Computed values

Sr-Hg-Ga compound SrHg2Ga2 [I4/mmm, #139]; MACE-MPA-0 (machine-learned potential); minimum optical phonon frequency ω_min at the Γ point (imaginary modes negative) 16.88 1/cm
Zr2GaC (zirconium gallium carbide) [R-3m, #166]; r2SCAN; electronic density of states near the Fermi level (within about 0.2 eV) 0.306 states/eV per atom; average band velocity magnitude at EF 5.757 10⁵ m/s; orientationally averaged unscreened plasma frequency 4.216 eV; basal-plane Drude plasma energy ħω_p 4.782 eV; c-axis Drude plasma frequency 2.753 eV; directionally averaged resistivity–mean free path product 17.34 10⁻¹⁶ Ω m²
BaBr3H3O3Sr2 [R3, #146]; MACE-MPA-0 (machine-learned potential); cell volume per atom 21.4 Å³ per atom
NaAlPH [P63mc]; LDA; cell volume per atom 16.6 Å³ per atom
MgCd2ZnS4 (magnesium cadmium zinc sulfide) [R3m, #160]; WC; E_form -0.88 eV/atom
Ru3Cu2Al5 [P4/mmm]; HSE06; E_form -0.66 eV/atom
PbO2 (lead oxide) [C2/m, #12], +1% uniaxial strain along [010]; r2SCAN; cell volume per atom 14.7 Å³ per atom; vs measured: unstrained PbO2 (P42/mnm): volume 13.88 Å³/atom (diffraction)
YScPtPd [F-43m]; PBEsol; bulk modulus K 122 GPa
InMn2O6Sb [R3, #146], on the lattice of Mg2InSbO6; TASK; largest on-site spin moment 4.603 Bohr magnetons; vs measured: unstrained InMn2O6Sb (alloy, R3): ordered moment 3.2 μB (for Mn, 2 K, neutron powder diffraction)
SrAg2PbCl6 (strontium silver lead chloride) [R-3, #148], at 3 GPa; SCAN+rVV10; cell volume per atom 25.3 Å³ per atom
Ca2IO6Rb [R-3, #148]; TASK; electron band mass 0.97 mₑ
Sc2O3 (scandium oxide) [R-3, #148], on the lattice of In2O3; HSE06; calculated smallest valence-to-conduction band gap at the same k-point 5.632 eV; vs measured: unstrained Sc2O3 (cubic, Ia-3): band gap 6.0 eV